Computed values

compound  symmetry  system  observed  theory  remark  result
C6FCl2N3O6  C2  at 1.5 GPa  -  r2SCAN+D3(BJ)  -  unit-cell edge length a 9.758 Å; cell parameter along the b axis 8.453 Å; c-axis lattice parameter 5.804 Å; ρ 2.119 g/cm3; avg. NN distance rNN 1.328 Å; average distance from the F site to its first coordination shell 1.302 Å
Cd2Hg3Se2TeS2  Pm  at 4.5 GPa  -  DFT-r2SCAN  -  unit-cell edge length a 7.358 Å; cell parameter along the b axis 4.219 Å; c-axis lattice parameter 17.21 Å; ρ 7.393 g/cm3; avg. NN distance rNN 2.531 Å; minimum first-shell distance around Te 2.714 Å
C6H8Al2O4  P-1  +2% uniaxial strain along [001]  -  rVV10  -  unit-cell edge length a 4.962 Å; cell parameter along the b axis 5.070 Å; c-axis lattice parameter 8.409 Å; ρ 1.666 g/cm3; avg. NN distance rNN 1.157 Å; minimum first-shell distance around H 0.980 Å
Ca2Al3GaB4O14  R3  -  -  DFT-r2SCAN  -  unit-cell edge length a 4.843 Å; c-axis lattice parameter 47.02 Å; ρ 2.598 g/cm3; avg. NN distance rNN 1.537 Å
Hf5Bi4  I4/m  -0.8% biaxial strain in the (001) plane  -  DFT-r2SCAN  -  unit-cell edge length a 10.98 Å; c-axis lattice parameter 3.882 Å; ρ 12.27 g/cm3; avg. NN distance rNN 3.001 Å; minimum first-shell distance around Hf 2.984 Å; longest Hf–neighbour distance in the first coordination sphere 3.882 Å
Ti3Ni4Ge2Si2  Immm  +1% biaxial strain in the (001) plane  -  DFT-r2SCAN  -  unit-cell edge length a 3.767 Å; cell parameter along the b axis 6.397 Å; c-axis lattice parameter 12.22 Å; ρ 6.537 g/cm3; avg. NN distance rNN 2.402 Å; minimum first-shell distance around Si 2.306 Å
Ni12In2AlGa  I4/mmm  -  -  DFT-PBEsol  -  unit-cell edge length a 5.121 Å; c-axis lattice parameter 14.30 Å; ρ 9.127 g/cm3; avg. NN distance rNN 2.492 Å; minimum first-shell distance around Ga 2.470 Å; longest Ga–neighbour distance in the first coordination sphere 2.561 Å
RhGe  Pnma  -  a = 5.7, b = 3.25, c = 6.48 Å (diffraction, on the paper's own axes), density = 9.7 g/cm³ (orthorhombic)  DFT-r2SCAN  -  unit-cell edge length a 5.658 Å; cell parameter along the b axis 3.330 Å; c-axis lattice parameter 6.422 Å; ρ 9.636 g/cm3; avg. NN distance rNN 2.475 Å; minimum distance from Rh to any other atom 2.475 Å
Mn2B  I4/mcm  -  a = 5.148, c = 4.208 Å (CuAl2 type, X-ray diffraction), density = 7.2 g/cm³ (tetragonal, 298 K)  DFT-r2SCAN  -  unit-cell edge length a 5.022 Å; c-axis lattice parameter 4.071 Å; ρ 7.808 g/cm3; avg. NN distance rNN 2.110 Å
Hg3Zn5S6Te2  P3m1  -  -  DFT-r2SCAN  -  unit-cell edge length a 4.077 Å; c-axis lattice parameter 26.79 Å; ρ 5.926 g/cm3; avg. NN distance rNN 2.421 Å; minimum first-shell distance around S 2.301 Å; longest S–neighbour distance in the first coordination sphere 2.557 Å
Li2SrGeSe4  I-42m  -  -  DFT-HSE06  -  unit-cell edge length a 6.894 Å; c-axis lattice parameter 8.140 Å; ρ 4.207 g/cm3; avg. NN distance rNN 2.521 Å; minimum first-shell distance around Sr 3.245 Å; longest Sr–neighbour distance in the first coordination sphere 3.330 Å
UAu2  Cmmm  +3% biaxial strain in the (001) plane  -  DFT-PBEsol  -  unit-cell edge length a 4.951 Å; cell parameter along the b axis 8.558 Å; c-axis lattice parameter 2.859 Å; ρ 17.32 g/cm3; avg. NN distance rNN 2.854 Å; minimum first-shell distance around Au 2.852 Å
CaInAlF6  P312  -  -  DFT-r2SCAN  -  unit-cell edge length a 5.589 Å; c-axis lattice parameter 5.581 Å; ρ 3.254 g/cm3; avg. NN distance rNN 1.973 Å
HfZr2Cu  P4/mmm  -  -  DFT-PBEsol  -  unit-cell edge length a 3.137 Å; c-axis lattice parameter 7.852 Å; ρ 9.124 g/cm3; avg. NN distance rNN 2.897 Å
WPd2Pt  I4/mmm  +1.5% biaxial strain in the (001) plane  -  DFT-r2SCAN  -  unit-cell edge length a 3.896 Å; c-axis lattice parameter 8.008 Å; ρ 16.16 g/cm3; avg. NN distance rNN 2.755 Å; minimum first-shell distance around Pt 2.755 Å; longest Pt–neighbour distance in the first coordination sphere 2.793 Å
beta-KrF2  P42/mnm  at 2 GPa  KrF2 (P42/mnm) at ambient pressure: a = 4.585, c = 5.827 Å (193 K); KrF2 (solid) at ambient pressure: density = 3.22 g/cm³  HSE06+D3  -  unit-cell edge length a 4.465 Å; c-axis lattice parameter 5.585 Å; ρ 3.633 g/cm3; avg. NN distance rNN 1.871 Å; minimum first-shell distance around Kr 1.871 Å; longest Kr–neighbour distance in the first coordination sphere 1.871 Å
Hf5Ga3  P63/mcm  -  a = 7.96, c = 5.678 Å (powder X-ray diffraction)  DFT-r2SCAN  -  unit-cell edge length a 7.943 Å; c-axis lattice parameter 5.675 Å; ρ 11.80 g/cm3; avg. NN distance rNN 2.751 Å; minimum first-shell distance around Ga 2.725 Å; longest Ga–neighbour distance in the first coordination sphere 3.312 Å
In4SiO8  C2/m  at 16 GPa  -  DFT-r2SCAN  -  unit-cell edge length a 12.74 Å; cell parameter along the b axis 3.108 Å; c-axis lattice parameter 9.311 Å; ρ 6.931 g/cm3; avg. NN distance rNN 1.928 Å; minimum first-shell distance around Si 1.657 Å
Ta3Co5  Cmmm  at 8 GPa  -  DFT-r2SCAN  -  unit-cell edge length a 6.794 Å; cell parameter along the b axis 7.709 Å; c-axis lattice parameter 3.828 Å; ρ 13.87 g/cm3; avg. NN distance rNN 2.492 Å; minimum first-shell distance around Ta 2.448 Å
BiOF  R-3m  at 3 GPa  BiOF (zavaritskite, P4/nmm) at ambient pressure: density = 9.21 g/cm³ (from X-ray cell)  DFT-HSE06  -  unit-cell edge length a 3.950 Å; c-axis lattice parameter 20.01 Å; ρ 8.991 g/cm3; avg. NN distance rNN 2.305 Å; minimum first-shell distance around O 2.216 Å; longest O–neighbour distance in the first coordination sphere 2.380 Å
Ti5Al2C2N  R-3m  -  -  DFT-r2SCAN  -  unit-cell edge length a 3.043 Å; c-axis lattice parameter 48.18 Å; ρ 4.271 g/cm3; avg. NN distance rNN 2.241 Å
Cs2SiF2Br2Cl2  Fmmm  -  -  DFT-HSE06  doubtful: two programs disagree under PBEsol  unit-cell edge length a 10.30 Å; cell parameter along the b axis 10.21 Å; average distance from the Si site to its 2 nearest neighbors 1.648 Å
LaAgIn5  P4/mmm  -2.25% biaxial strain in the (001) plane  -  DFT-r2SCAN  -  unit-cell edge length a 4.764 Å; c-axis lattice parameter 7.810 Å; ρ 7.689 g/cm3; avg. NN distance rNN 2.992 Å; minimum first-shell distance around Ag 2.856 Å; longest Ag–neighbour distance in the first coordination sphere 2.856 Å
Ni5InP  P4/mmm  -  -  DFT-r2SCAN  -  unit-cell edge length a 3.652 Å; c-axis lattice parameter 6.368 Å; ρ 8.588 g/cm3; avg. NN distance rNN 2.327 Å